DFT results

[PBEsol] In5Ga3P4As4 (space group R3m): calculated VBM–CBM gap = 0.00 eV
[r2SCAN] pyrite-type SnO2 (space group Pa-3), +3.38% shear strain between [110] and [001]: calculated VBM–CBM gap = 1.52 eV; vs expt.: unstrained SnO2 (rutile, P42/mnm): band gap = 3.6 eV (direct, low temperature)
[mBJ] chalcopyrite AgAlTe2, +3% biaxial strain in the (100) plane: calculated VBM–CBM gap = 1.90 eV; vs expt.: unstrained AgAlTe2 (I-42d): band gap = 2.35 eV
[r2SCAN] rock-salt HgO (space group Fm-3m), at 16 GPa: calculated VBM–CBM gap = 0.00 eV; vs expt.: HgO (montroydite, Pnma) at ambient pressure: band gap = 1.9 eV
[PBE0] Hg4STe3 (space group P-43m): calculated VBM–CBM gap = 0.44 eV
[HSE06] Mg2Sc3MnS8 (space group R-3m): calculated VBM–CBM gap = 0.00 eV
[HSE06] PdCu2Al3 (space group P4/mmm), +0.8% biaxial strain in the (001) plane: calculated VBM–CBM gap = 0.00 eV
[HSE06] Ba4PBiS (space group I4mm): calculated VBM–CBM gap = 1.05 eV
[evGW0@PBEsol] BaCdAsF (space group P4/nmm), +1.5% uniaxial strain along [001], other dimensions held: calculated VBM–CBM gap = 1.68 eV
[HSE06] Rb2K2SnBi2 (space group R-3m): calculated VBM–CBM gap = 0.00 eV
[PBE0-1/3] TiSn3S8 (space group P3m1), +1% uniaxial strain along [1-100]: calculated VBM–CBM gap = 2.70 eV
[HSE06] B2 RuAl, +1.6% biaxial strain in the (110) plane: calculated VBM–CBM gap = 0.00 eV; vs expt.: unstrained RuAl (Pm-3m): band gap = 0 eV (metallic, no gap)
[r²SCAN+rVV10] SrMnNiGe2 (space group F222), I-4m2 order: calculated VBM–CBM gap = 0.00 eV
[DSH] C20H8S2 (space group P2_1/c), at 4 GPa: calculated VBM–CBM gap = 3.22 eV
[PBEsol] Hf6MnAsP (space group P-6), no spin: calculated VBM–CBM gap = 0.00 eV
[PBEsol] ZrHg2Sb (space group I-4m2), -2.4% biaxial strain in the (001) plane, other dimensions held: calculated VBM–CBM gap = 0.00 eV
[TASK] Ag2HgZrS2Te2 (space group C2): calculated VBM–CBM gap = 0.80 eV
[LDA] Ba2Pd3SiZn4 (space group C222): calculated VBM–CBM gap = 0.00 eV
[HISS] La2Pd4Al3Si (space group P-4m2), on the lattice of La2Pd4Ga3Si: calculated VBM–CBM gap = 0.00 eV
[HSE06] SnMg5Se4Te2 (space group P3m1): calculated VBM–CBM gap = 1.58 eV
[HSE06] In5Al3P4Sb4 (space group R3m): calculated VBM–CBM gap = 0.19 eV
[TPSS] RuCoNiAl3 (space group P3m1): calculated VBM–CBM gap = 0.00 eV
[HSE06] NpPd2Si2 (space group I4/mmm): calculated VBM–CBM gap = 0.00 eV
[PBEsol] NiAs-type NbS, -1.5% uniaxial strain along [1-100]: calculated VBM–CBM gap = 0.00 eV